Simulation summary

| compound | space group | case | method | result | experiment |
|---|---|---|---|---|---|
| Mo2Se3Te | P-3m1 | - | PBE+D3(BJ) | volume per atom 20.8 Å^3/atom | - |
| tetragonal O3RuSr | I4/mcm | biaxially strained by +2.4% in the (001) plane | MACE-MPA-0 (machine-learned potential) | volume per atom 12.8 Å^3/atom | unstrained O3RuSr (Pnma): volume = 12.08 Å³/atom (diffraction) |
| NiPt | P-6m2 | +1.2% uniaxial deformation along [0001] | r²SCAN | total magnetic moment per atom 0.58 Bohr magnetons per atom | unstrained Ni0.5Pt0.5 (alloy, Fm-3m): saturation moment per atom = 0.22 μB (average moment per atom) |
| BaSe | Fm-3m | in the BaTe lattice | GGA-PBE | relative permittivity εr (electronic contribution, averaged over directions) 4.969; static refractive index n(0) averaged over directions 2.229; refractive index difference ne − no 0.000 | unstrained BaSe (cubic, Fm-3m): refractive index = 2.268 (at 589 nm, 298 K); unstrained BaSe (rock-salt, Fm-3m): electronic permittivity = 4.97 |